DFT results

r²SCAN+rVV10 gives tetragonal RhNi2Zn3 [P4/mmm] a ΔH_f of -0.3 eV/atom. r²SCAN+rVV10 gives rhombohedral ZnSiN2 [R3m] (remark: doubtful: it includes the strain energy of another functional's geometry) a ΔH_f of -0.7 eV/atom. r2SCAN predicts that Li2YLuS4 [I-4m2] has a ΔH_f of -2.1 eV/atom. SG4 predicts that tetragonal CsRbNa2S2 [P4mm] has a ΔH_f of -1.0 eV/atom. When KNbO3 (orthorhombic perovskite, Amm2) is measured, the formation enthalpy is -1336 kJ/mol (powder, 298 K, oxide melt solution calorimetry with thermochemical cycle). PBEsol gives rhombohedral KNbO3 [R3m] a ΔH_f of -2.6 eV/atom. As measured, NiTe2 (P-3m1) has a formation enthalpy of -21 kcal/mol, or -0.304 eV/atom (298 K). PET-OMat-S (machine-learned potential) gives orthorhombic NiTe2 [Pnnm] a ΔH_f of -0.2 eV/atom. HSE06 predicts that Cd5ZnSeS3Te2 [Cm] has a ΔH_f of -0.7 eV/atom. mBEEF gives Y2AgF8 [C2/m] (remark: doubtful: it includes the strain energy of another functional's geometry) a ΔH_f of -3.5 eV/atom. SevenNet-l3i5 (machine-learned potential) predicts that double perovskite Cs2AgScBr6 has a ΔH_f of -1.6 eV/atom. HSE06 predicts that Nb2TaVC4 [R-3m] has a ΔH_f of -0.6 eV/atom. PET-MAD-S 1.6 (machine-learned potential) predicts that orthorhombic NbTi [Cmmm] (remark: doubtful: it relaxed to a cell whose proportions differ from the given one's by over 8%) has a ΔH_f of 0.1 eV/atom. PBEsol predicts that orthorhombic AlIn3AsBi3 [Pmm2] has a ΔH_f of 0.0 eV/atom. revTPSS gives monoclinic W3Al2Si4 [C2] (remark: doubtful: it includes the strain energy of another functional's geometry) a ΔH_f of -0.4 eV/atom. r2SCAN gives tetragonal Cs4TlI4Cl [I4] a ΔH_f of -1.7 eV/atom. r2SCAN predicts that trigonal In3Ga3As4Sb2 [P3m1] has a ΔH_f of -0.3 eV/atom. LDA predicts that monoclinic CaMg5N4 [C2] has a ΔH_f of -0.9 eV/atom. PBEsol predicts that triclinic Cu2HgBr3I [P1] has a ΔH_f of -0.4 eV/atom. SCAN gives tetragonal Ti2Nb2Ru [I4/mmm] (remark: doubtful: it includes the strain energy of another functional's geometry) a ΔH_f of -0.3 eV/atom. HSE06 predicts that orthorhombic ZnGa2O4 [Imma] has a ΔH_f of -1.8 eV/atom. PBEsol predicts that rhombohedral NaIn2BiI6 [R3] has a ΔH_f of -0.7 eV/atom. r2SCAN gives tetragonal LiBaOH [P4/nmm] a ΔH_f of -1.7 eV/atom. HSE06 gives monoclinic Hg3NCl3 [Pm] a ΔH_f of -0.1 eV/atom. HSE06 gives rhombohedral In3Al4As7 [R3m] (remark: doubtful: it includes the strain energy of another functional's geometry) a ΔH_f of -0.5 eV/atom. GAM gives rhombohedral YAlH6 [R-3m] a ΔH_f of 0.2 eV/atom. r²SCAN+rVV10 predicts that monoclinic Li4Sr3SnPbN6 [Cm] (remark: doubtful: it includes the strain energy of another functional's geometry) has a ΔH_f of -0.5 eV/atom. optB88-vdW predicts that TiMoN [P4/nmm] has a ΔH_f of -1.2 eV/atom. r2SCAN gives monoclinic BeCuGaTe3 [Cm] a ΔH_f of -0.4 eV/atom. RPA@r²SCAN predicts that tetragonal CaSnN2 [I-42d] has a ΔH_f of -0.5 eV/atom. HSE06 gives cubic VCo [Pm-3m] a ΔH_f of -0.3 eV/atom. PBEsol predicts that monoclinic Cs2ThPbS4 [P2/m] has a ΔH_f of -1.4 eV/atom. LAK gives tetragonal Hg2ZnSeTe2 [I-4m2] a ΔH_f of -0.2 eV/atom. optB88-vdW gives W5MoAl2 [P-4m2] a ΔH_f of -0.1 eV/atom.